{"formula": "TiTaSi", "sg": "P4/nmm, no. 129", "xc": "r²SCAN-L", "near-Fermi-level density of states (DOS, window half-width ≈ 0.4 eV) [states/eV per atom]": 0.600}
{"formula": "cubic Mg2Si", "case": "+1% biaxial strain in the (111) plane", "xc": "PBEsol", "strain energy Es [meV per atom]": 1.693, "average of the two in-plane principal stresses (tension taken as positive) [GPa]": 1.266}
{"formula": "CsSnCl2Br", "sg": "Cm, no. 8", "xc": "PBEsol", "remark": "doubtful", "average high-frequency dielectric constant": 5.362, "long-wavelength index of refraction (isotropic average)": 2.316}
{"formula": "ScVO4", "sg": "I41/a", "case": "on the lattice of LuVO4", "experiment": "unstrained ScVO4 (I41/amd): optical gap = 3.49 eV (77 K, lowest band of the luminescence excitation spectrum)", "xc": "LDA", "computed Eg (direct) [eV]": 2.333}